Computed values

Q: What does optB88-vdW give for W₂Nb₂SeTe₇ (space group No. 6)?
A: The density of states within about 0.4 eV of the Fermi level is 0.450 states/eV per atom.

Q: What does PBEsol give for Ag₂AuI₃ (space group No. 164) (remark: doubtful)?
A: The density of states within about 0.2 eV of the Fermi level is 0.229 states/eV per atom.

Q: What does r2SCAN give for Rh (space group No. 227)?
A: The density of states within about 0.2 eV of the Fermi level is 1.425 states/eV per atom, the spin polarisation near the Fermi level is -48.57 % and the largest spin moment on one atom is 1.380 μB.

Q: What does LDA give for TaSnW₂S₈ (space group No. 25)?
A: The density of states within about 0.4 eV of the Fermi level is 0.239 states/eV per atom.

Task: estimate the PBE result for Rb₄SnO₄ (space group No. 2).
Answer: volume 23.7 Å³ per atom
In the lab, Rb4SnO4 (P-1) shows a volume of 22.45 Å³/atom (293 K, diffraction).

Task: estimate the PBE result for Ni₃Cu₃Sn₂ (space group No. 25) (-0.5% biaxial strain parallel to (001)).
Answer: longest distance from Cu to its first shell of neighbours 2.916 Å

Task: estimate the PBE result for austenitic Ni₂MnGa (+1% biaxial (001) strain at constant perpendicular cell length).
Answer: net moment 1.03 μB per atom
Experimentally, unstrained Ni2MnGa (Fm-3m) has a saturation moment per atom of 1.05 μB.

Q: What does PET-OMAD-S (machine-learned potential) give for a nanosheet of MoSeTe (+3% uniaxial strain along the shortest lattice vector, other dimensions fixed) (remark: without LO-TO splitting)?
A: The top optical phonon is 318 cm⁻¹.

Task: estimate the PBE result for AuAlTe₂ (space group No. 140).
Answer: volume 26.5 Å³ per atom

Task: estimate the PBE result for MgCdCo4O8 (space group F-43m) (-0.75% biaxial strain in the (110) plane).
Answer: volume 10.2 Å³ per atom

Task: estimate the rev-vdW-DF2 result for SiBr4 (space group P21/c).
Answer: calculated smallest direct gap 3.859 eV

Q: What does PBEsol give for Si2N2O (space group Cmc21) (+3% biaxial strain in the (100) plane, other dimensions held)?
A: The calculated smallest direct gap is 4.486 eV.

Task: estimate the PBE result for Sn₄P₃ (space group No. 166) (uniaxial strain ∥ [112̄0]: +0.75%).
Answer: calculated band gap 0.00 eV

Q: What does PBE give for AlInMnNi (space group No. 123)?
A: The density of states within about 0.2 eV of the Fermi level is 0.584 states/eV per atom, the spin polarisation near the Fermi level is -0.34 % and the largest spin moment on one atom is 2.781 μB.

Task: estimate the rev-vdW-DF2 result for scheelite-type HfGeO₄ (+3% biaxial strain parallel to (001)) (remark: doubtful).
Answer: hole mass (harmonic mean over directions) 0.912 m_e

Q: What does MACE-MPA-0+D3(BJ) (machine-learned potential) give for wurtzite BeS (space group No. 186)?
A: The energy of formation is -1.14 eV per atom.
Measurements on BeS (F-43m) find a formation enthalpy of -55.8 kcal/mol (298 K).

Task: estimate the vdW-DF-C09 result for BiSbTe₃ (space group No. 160) (-2.25% biaxial strain parallel to (0001)).
Answer: energy relative to the unstrained cell 7.039 meV/atom and mean in-plane stress, positive in tension -1.571 GPa

Task: estimate the PBEsol result for LiCuTi₄S₈ (space group No. 216) (uniaxial strain ∥ [111]: +2%) (remark: doubtful).
Answer: density of states within about 0.4 eV of the Fermi level 0.493 states/eV per atom

Task: estimate the PBEsol result for GeHf₃O₈ (space group No. 143).
Answer: volume 26.6 Å³ per atom

Q: What does WC give for cubic Rb3Bi (space group Fm-3m) (remark: doubtful: the gap is so narrow that the bands may be crossed or inverted)?
A: The calculated band gap is 0.10 eV.

Q: What does LDA (VWN) give for L12 PtFe3 (space group Pm-3m)?
A: The net moment is 2.06 μB per atom.
Experiment gives it a saturation moment per atom of 2.2 μB (Cu3Au (L1_2) type, ordered, extrapolated to 0 K, magnetization).

Q: What does SevenNet-0 (machine-learned potential) give for HfZrMo₂N₄ (space group No. 25) (remark: without LO-TO splitting)?
A: The top optical phonon is 588 cm⁻¹.

Q: What does optB88-vdW give for Ti₄VCN₄ (space group No. 160)?
A: The density of states within about 0.2 eV of the Fermi level is 0.474 states/eV per atom.

Q: What does PBE give for YScInAlO₆ (space group No. 146) (under uniaxial strain of +3% in the [11̄00] direction, other dimensions fixed)?
A: The energy relative to the unstrained cell is 8.992 meV/atom and the uniaxial stress, positive in tension is 8.104 GPa.